Compound  Symmetry  System  Theory  Remark  Result  experimental value
cubic CrFeCoSi (chromium iron cobalt silicide)  F-43m  at 10 GPa  LDA  doubtful  volume 10 Å3/atom  -
hexagonal close-packed Ta  -  -  PBE  -  electronic DOS in a window of about ±0.2 eV centered on the Fermi energy 1.326 states/eV per atom  -
orthorhombic ordered InP<sub>0.4</sub>As<sub>0.6</sub>  Imm2  -  PET-MAD-S 1.6+D3(BJ) (machine-learned potential)  -  E<sub>form</sub> -0.4 eV/atom  -
trigonal S  P3<sub>1</sub>21  -  HSE06+D3(BJ)  -  calculated lowest direct band-gap energy E<sub>dir</sub> 3.178 eV  -
CoNiBr<sub>4</sub> (cobalt nickel bromide)  -  2D sheet  HSE06  -  largest on-site spin moment 2.611 Bohr magnetons  -
Al2Cu  P-3m1  +2% biaxial strain in the (0001) plane  LDA  -  volume 14 Å3/atom  unstrained Al2Cu (I4/mcm): volume 14.96 Å³/atom (diffraction)
CaBr2  Pnnm  on the lattice of CaCl2  r2SCAN+D4  -  calculated lowest direct band-gap energy E<sub>dir</sub> 4.869 eV  -
tetragonal intermetallic Cu<sub>2</sub>Co<sub>5</sub>Ni  P4/mmm  -  EAM (force field)  -  lowest optical-branch frequency at the BZ center (negative for an imaginary mode) 73.40 cm^-1  -
trigonal ordered Hf<sub>0.5</sub>Ti<sub>0.5</sub>N  P-3m1  -  AM05  doubtful: it includes the strain energy of another functional's geometry  E<sub>form</sub> -1.5 eV/atom  -
CoCuAl2  P4/mmm  +1.5% uniaxial strain along [100], other dimensions held  PBE  -  ⟨d<sub>NN</sub>⟩ 2.517 Å; shortest Al–neighbor distance in the first coordination shell 2.488 Å; longest Al–X distance (X = first-shell neighbor) 3.186 Å  -
orthorhombic ordered In<sub>0.25</sub>Ga<sub>0.75</sub>P  Amm2  -  PBE  without LO-TO splitting  highest phonon wavenumber at q = 0 (without LO–TO splitting) 350 cm^-1  -
InGaNSb  P3m1  -  LDA  -  volume 21 Å3/atom  -
4H-SrMnO3  P63/mmc  -  r2SCAN  not the ground state; doubtful: it includes the strain energy of another functional's geometry  E<sub>form</sub> -2.6 eV/atom  -
orthorhombic intermetallic BiPd  Cmc2<sub>1</sub>  +0.5% biaxial strain in the (001) plane  PET-OMAD-S (machine-learned potential)  -  strain energy per atom 0.380 meV per atom; mean in-plane normal stress in the tension-positive convention 0.583 GPa  -
tetragonal CaVS<sub>3</sub> (calcium vanadium sulfide)  P4mm  spins alternating (100) planes  PBE  -  ρ 2.888 g/cm^3; ⟨d<sub>NN</sub>⟩ 2.407 Å  -
orthorhombic Zn<sub>3</sub>O<sub>2</sub>S  Imm2  at 12 GPa  PBE  doubtful  harmonic average of the effective mass of holes over crystal directions 0.381 m_0  -
rhombohedral SnGeSeTe  R3m  +3% uniaxial strain along [0001]  PBE  without LO-TO splitting  highest phonon wavenumber at q = 0 (without LO–TO splitting) 170 cm^-1  -
orthorhombic VTi<sub>3</sub>CN<sub>3</sub>  Amm2  -  SCAN  -  calculated band gap 0.0 eV  -
cubic intermetallic YCd  Pm-3m  -  PBEsol  -  volume 25 Å3/atom  volume 25.72 Å³/atom (diffraction)
YAlO3  R-3c  +2% biaxial strain in the (0001) plane  PET-MAD-S 1.6 (machine-learned potential)  -  strain energy per atom 12.42 meV per atom; mean in-plane normal stress in the tension-positive convention 9.508 GPa  -
CdMg  P-6m2  -  PBE  -  electronic DOS in a window of about ±0.2 eV centered on the Fermi energy 0.328 states/eV per atom; shear modulus (VRH average) 14.63 GPa; E<sub>VRH</sub> 39.30 GPa; elastic stiffness c11 54.56 GPa; elastic stiffness c12 33.31 GPa; elastic stiffness c13 30.91 GPa  -
orthorhombic intermetallic EuOs<sub>2</sub>Ga<sub>10</sub>  Cmcm  -  PBE+U  -  E<sub>form</sub> -0.2 eV/atom  -
rock-salt VC  Fm-3m  -  SCAN  -  volume 9 Å3/atom  volume 9.14 Å³/atom (diffraction)
rhombohedral intermetallic RuAl<sub>5</sub>  R-3c  -  PET-OMat-S (machine-learned potential)  -  elastic stiffness c44 36.43 GPa  -